First-principles data

tetragonal TaScBa2O6 (P4/mmm), biaxially strained by -3.6% in the (001) plane by PBEsol (remark: doubtful) => mh* (harmonic average over directions) 1.573 mₑ
orthorhombic calcium bromide by PBEsol => static k value 7.5
orthorhombic AlZr2HfN4 (Pmm2) by SevenNet-l3i5 (machine-learned potential) => atomic volume 11.4 Å^3/atom
tetragonal ZrPCl (P-4m2), under 2 GPa pressure by PBEsol => lattice parameter a 4.408 Å, cell parameter along the c axis 6.290 Å, mass density 4.285 g/cc, average distance from each atom to its closest neighbor 2.601 Å, shortest center-to-vertex distance in the Cl coordination polyhedron 2.588 Å, maximum distance from Cl to its first-shell neighbors 3.194 Å
tetragonal Sc4YN5 (I4/m), biaxially strained by -2% in the (110) plane by HSE06 => theoretical energy band gap 0.81 eV
YV2CoH6 (Amm2) by PBE => net magnetic moment μ 0.07 μ_B/atom
bismuth telluroiodide, 2D slab by BLYP (remark: doubtful) => CBM depth below vacuum 4.40 eV
tetragonal ScGa2InN4 (P-42m), +2% strain along [100], no Poisson relaxation by GFN1-xTB (tight binding) => total energy per atom referenced to zero strain 1.970 meV/atom, uniaxial stress (tension positive) 2.622 GPa
trigonal Bi2Mg2Eu (P-3m1), biaxially strained by +2.4% in the (0001) plane by PBEsol => near-Fermi-level density of states (DOS, window half-width ≈ 0.2 eV) 1.010 states/eV per atom, spin polarization near EF 97.62 %, largest on-site spin moment 6.634 Bohr magnetons, total energy per atom referenced to zero strain 7.760 meV/atom, mean biaxial stress (tension positive) 1.741 GPa
trigonal Ga4In2Sb3As3 (P3m1) by PBE => mass density 5.265 g/cc, average distance from each atom to its closest neighbor 2.613 Å, lattice parameter a 4.325 Å, cell parameter along the c axis 21.39 Å, avg. NN distance at the Sb site (4 neighbors) 2.691 Å
Cu2O (Pn-3m) by PBE => theoretical Eg^dir 0.510 eV [expt.: band gap = 2.17 eV (300 K, direct)]
ZnSnAs2 (I-42d), on the lattice of ZnGeAs2 by PBEsol => modulus of rigidity (Hill average) 33.07 GPa, E_VRH 89.36 GPa, c11 128.1 GPa, c12 85.52 GPa, c13 86.91 GPa [expt.: unstrained ZnSnAs2 (I-42d): Young's modulus = 98 GPa]
rhombohedral GeSi4C5 (R3m) by PBE => enthalpy of formation -0.13 eV atom⁻¹
rhombohedral ZnMgO2 (R3m) by r2SCAN => enthalpy of formation -2.23 eV atom⁻¹
trigonal AlInN2 (P3m1) by optB88-vdW (remark: without LO-TO splitting) => highest phonon wavenumber at q = 0 (without LO–TO splitting) 694 cm⁻¹
tetragonal Pd4Se (P-421c), biaxially strained by -0.5% in the (001) plane by PET-OMAD-S (machine-learned potential) => total energy per atom referenced to zero strain 0.377 meV/atom, mean biaxial stress (tension positive) -0.775 GPa
rhombohedral Sb (R-3m) by r2SCAN (remark: doubtful) => near-Fermi-level density of states (DOS, window half-width ≈ 0.4 eV) 0.139 states/eV per atom
triclinic lithium orthogermanate (P-1) by MACE-MPA-0 (machine-learned potential) => modulus of rigidity (Hill average) 44.36 GPa, E_VRH 110.8 GPa, Voigt-Reuss-Hill Poisson ratio ν_VRH 0.249, isotropic aggregate VP 6.718 km/s, vt (polycrystal) 3.885 km/s, Debye temperature from elastic constants 589.7 K
V2Se5 (Cmmm) by LAK => largest on-site spin moment 1.288 Bohr magnetons
orthorhombic Al8AsPSb6 (Amm2), shear strain of +1.8% between the [001] and [100] directions by r2SCAN => theoretical Eg^dir 1.060 eV
Cd2VAsO7 (Cm) by LDA => atomic volume 13.4 Å^3/atom
mercuric bromide, 2D slab by PBEsol => theoretical Eg^dir 2.201 eV
2H-silver indium oxide (P63/mmc), biaxially strained by -3% in the (0001) plane by HSE06@PBE => theoretical Eg^dir 2.299 eV [expt.: unstrained AgInO2 (3-layer polytype, R-3m): smallest direct gap = 3.0 eV (powder, diffuse reflectance)]
rhombohedral Ba2NBr (R-3m) by PBE => atomic volume 30.0 Å^3/atom